[PW91] CaCu5-type LaNi5 (space group P6/mmm), +1.6% (0001) biaxial strain: magnetic moment = 0.23 μB per atom
[DFT (r2SCAN)] VAlO3 (space group R3c), non-spin-polarized: calculated band gap = 0.00 eV
[DFT (PBEsol)] BaHF (space group F-43m): bulk modulus = 46 GPa
[DFT (PBE)] ZnSiPSb (space group R3m): density of states at the Fermi level = 0.539 states/eV per atom, mean Fermi velocity = 4.456 10⁵ m/s
[rVV10] VCl3 (space group R-3), +1% (0001) biaxial strain (remark: not the ground state): strain normal to the (0001) plane = -0.444 %
[B3LYP] PbSb2O6 (space group R-3m): calculated band gap = 3.79 eV; vs measured: PbSb2O6 (P-31m): optical gap 3.54 eV (taking the edge as indirect, at an unstated temperature, by diffuse reflectance, on a powder)
[AM05] Mg14SnSb (space group Amm2), -2.4% (001) biaxial strain: density of states within about 0.4 eV of the Fermi level = 0.424 states/eV per atom
[DFT (PBE)] GeSi3O8 (space group C2/m), +1% biaxial (100) strain at constant perpendicular cell length (remark: doubtful): energy relative to the unstrained cell = 3.123 meV/atom
[MACE-MPA-0 (machine-learned potential)] Cr2F3Cl3, sheet, +2.4% uniaxial strain in its plane, at right angles to a shortest lattice vector: energy relative to the unstrained cell = 2.735 meV/atom, uniaxial stress, positive in tension = 0.992 N/m
[DFT (PBEsol)] Nb4VC5 (space group R-3m): lattice constant a = 3.111 Å, lattice constant c = 37.86 Å, density = 7.578 g/cm³, mean distance to the nearest neighbour = 2.184 Å, shortest distance from Nb to its first shell of neighbours = 2.208 Å, longest distance from Nb to its first shell of neighbours = 2.224 Å
[DFT (r2SCAN)] MgP2SnS6, sheet, under an in-plane biaxial strain of -0.8%: electron affinity = 3.67 eV
[MACE-MPA-0+D3(BJ) (machine-learned potential)] Mg3CdZn2O6 (space group P3m1): lowest optical phonon at the zone centre (negative if imaginary) = 41.34 cm⁻¹
[DFT (PBE)] CdMg3S2Se2 (space group Cmm2), -0.75% biaxial strain in the (001) plane: volume = 25.8 Å³ per atom
[DFT (PBEsol)] SnGe4SiN8 (space group Pm), uniaxially strained by -0.8% along [100]: lattice constant a = 7.996 Å, lattice constant b = 3.110 Å, lattice constant c = 8.161 Å, density = 5.152 g/cm³, mean distance to the nearest neighbour = 1.820 Å, shortest distance from Ge to its first shell of neighbours = 1.803 Å
[PET-MAD-S 1.6+D3(BJ) (machine-learned potential)] WSTe, sheet (remark: without LO-TO splitting): highest zone-center phonon = 381 cm⁻¹
[GFN1-xTB (tight binding)] TiMoSe4 (space group P-6m2), uniaxially strained by -0.75% along [0001] (remark: doubtful: it relaxed to a cell whose proportions differ from the given one's by over 8%): volume = 19.7 Å³ per atom